Benchmark for Li2Mn(SO4)2 (P21/c)

Highest zone-center phonon (calculated without LO-TO splitting): measured: 1171 cm⁻¹ (powder, 295 K, infrared absorption in KBr disc) | calculated: r²SCAN+U 1230 cm⁻¹
Volume: measured: 12.13 Å³/atom (298 K, diffraction) | calculated: r²SCAN+U 12.11 Å³/atom; HSE06 hybrid DFT 12.3 Å³/atom; PBE+U 12.63 Å³/atom